{"formula": "chalcopyrite magnesium silicon arsenide", "case": "Mn_Si, substitution level 1/8", "xc": "HSEsol", "computed largest eigenvalue gap in the neighborhood of the Fermi level [eV]": 1.092, "computed energy gap between occupied and unoccupied states [eV]": 0.000, "total spin moment per cell [μB]": 3, "highest spin moment of any atom [μB]": 3.929, "measured": "undoped MgSiAs2 (I-42d): band gap 1.83 eV"}
{"formula": "Zn5Hg2S6Se", "sg": "Cm", "case": "N_S (site 1 of 6), 8.33% N substitution", "xc": "GGA-PBEsol", "computed largest eigenvalue gap in the neighborhood of the Fermi level [eV]": 0.802, "computed energy gap between occupied and unoccupied states [eV]": 0.000}
{"formula": "SnCd2Br6", "sg": "C2/m", "xc": "PBE0", "computed largest eigenvalue gap in the neighborhood of the Fermi level [eV]": 3.796, "computed energy gap between occupied and unoccupied states [eV]": 3.796}
{"formula": "Sn2Sr6O", "sg": "P2_1/c", "xc": "HISS", "computed largest eigenvalue gap in the neighborhood of the Fermi level [eV]": 0.668, "computed energy gap between occupied and unoccupied states [eV]": 0.668}